When GaInPAs in P3m1 is calculated with MS2, the calculated energy band gap is 0.88 eV. We ran DFT (PBE) on ordered CdSe0.5Te0.5 in P3m1 (-1.5% biaxial strain parallel to (11-20), zero out-of-plane strain) and found that its calculated energy band gap is 0.37 eV. We ran HSEsol on Al3ScC3 in P63/mmc and found that its calculated energy band gap is 0.69 eV. When Al4GaIn3O12 in R3 is calculated with HSE06 hybrid DFT, the calculated energy band gap is 4.48 eV. When Zn3CdMg2O6 in P3m1 (under biaxial strain of +1.2% in the (11-20) plane) is calculated with HSE03, the calculated energy band gap is 2.63 eV. We ran rSCAN on Ga3B2NP4 in R3m (+2.25% shear deformation between [0001] and [11-20]) and found that its calculated energy band gap is 0.00 eV. We ran HSE06@PBE on LiBaGaF6 in P-31c and found that its calculated energy band gap is 8.35 eV. We ran optB86b-vdW on Zr2SrBaO6 in Fm-3m and found that its calculated energy band gap is 3.25 eV. When NbAlC2 in R-3m is calculated with WC, the calculated energy band gap is 0.00 eV. We ran DFT (PBEsol) on ordered NiGe0.5Si0.5 in P21 (under biaxial strain of -1.2% in the (001) plane) and found that its calculated energy band gap is 0.00 eV. We ran HSE06@PBE on KNbO3 in P4mm (+0.75% biaxial strain in the (001) plane) and found that its calculated energy band gap is 3.46 eV. As measured, SbSBr (Pnma) has an optical gap of 2.22 eV (optical absorption). We ran HSE06@PBE on antimony sulfobromide (SbSBr) in Pnma and found that its calculated energy band gap is 2.29 eV. In experiments on unstrained Al2O3 (phase not stated), the band gap is 8.7 eV (approximate value). When Al2O3 in R-3 (+1.5% shear strain between [1-100] and [0001]) is calculated with r²SCAN+rVV10, the calculated energy band gap is 6.60 eV. When unstrained ZnTe (zinc blende, F-43m) is measured, the band gap is 2.25 eV. When zinc telluride (ZnTe) in F-43m (+1.6% [001] uniaxial strain) is calculated with PBE0, the calculated energy band gap is 2.44 eV. In experiments on Ni3Sn4 (C2/m), the band gap is 0 eV (metallic, no gap). When Ni3Sn4 in C2/m is calculated with r²SCAN+SOC, the calculated energy band gap is 0.00 eV. We ran HSE06 hybrid DFT on ordered W0.5Mo0.5Si2 in P2 (under biaxial strain of -3% in the (001) plane) and found that its calculated energy band gap is 0.59 eV. We ran revPBE on In3Au2CuSn6 in P-3m1 (on the lattice of Pd3Au2CuSn6) and found that its calculated energy band gap is 0.00 eV. When CaZrO3 in Pnma (on the lattice of CrZrO3) is calculated with HSEsol, the calculated energy band gap is 5.13 eV. When cubic K2TeCl6 in Fm-3m is calculated with DFT (PBEsol), the calculated energy band gap is 2.35 eV. We ran PBE+D3 on InCuP2O6 in C2 and found that its calculated energy band gap is 0.23 eV. Experimentally, unstrained SiO2 (quartz, P3121) has a band gap of 9.0 eV (approximate). When alpha-quartz silica in P3221 (+2.4% [0001] uniaxial strain) is calculated with DFT (PBEsol), the calculated energy band gap is 5.65 eV. When GeSc2S4 in I-4m2 is calculated with DFT (PBE), the calculated energy band gap is 0.51 eV. When AlBP2 in P-3m1 (under an applied pressure of 0.5 GPa) is calculated with r²SCAN+D4, the calculated energy band gap is 0.00 eV. In experiments on unstrained Bi2S3 (orthorhombic, Pnma), the band gap is 1.3 eV. We ran GW (G₀W₀@PBEsol) on bismuth sulfide (Bi2S3) in R-3m (using the Bi2Se3 cell parameters) and found that its calculated energy band gap is 1.16 eV.